Formula & Space group & System & Method & Remark & Volume per atom [A^3/atom] & observed \\
\hline
Ga$_{2}$LuAlO$_{6}$ (gallium lutetium aluminum oxide) & R3 & - & DFT (PBE) & - & 10.5 & - \\
Cd$_{4}$Hg$_{2}$SSe$_{5}$ & P3m1 & under biaxial strain of +0.8% in the (11-20) plane & Stillinger-Weber (force field) & - & 27.6 & - \\
NaCl-type erbium monosulfide & - & [001] axis strained uniaxially by +2.4% & DFT (PBE) & not the ground state & 22.1 & unstrained ErS (Fm-3m): volume 20.15 Å³/atom (diffraction) \\
SbScSe2Te & R3m & - & DFT-LDA & - & 25.2 & - \\
SnPtS$_{4}$ (tin platinum sulfide) & P2/m & under biaxial strain of -1% in the (100) plane & PET-OMat-S+D3(BJ) (machine-learned potential) & - & 19.7 & - \\
Ge4SeTe3 & C2/m & - & DFT (PBEsol) & - & 24.5 & - \\
CdMg$_{2}$ZnS$_{3}$Se & Cm & under biaxial strain of +2.4% in the (001) plane & SevenNet-0+D3(BJ) (machine-learned potential) & - & 23.4 & - \\
HfV$_{4}$N$_{5}$ (hafnium vanadium nitride) & Immm & - & GFN1-xTB (tight binding) & - & 8.5 & - \\
Mn-Co-Pd compound Mn$_{2}$CoPd & P4/mmm & [001] axis strained uniaxially by +2% & SevenNet-l3i5 (machine-learned potential) & - & 13.5 & - \\
K5NaSe3 & P-62m & at 1.5 GPa & DFT (PBE) & - & 33.7 & - \\
NaCl-type cesium chloride & - & - & DFT-LDA & - & 38.0 & volume 43.24 Å³/atom (diffraction) \\
beta-quartz germanium dioxide & - & - & MACE-MPA-0+D3(BJ) (machine-learned potential) & - & 16.5 & GeO2 (P42/mnm): volume 9.23 Å³/atom (diffraction) \\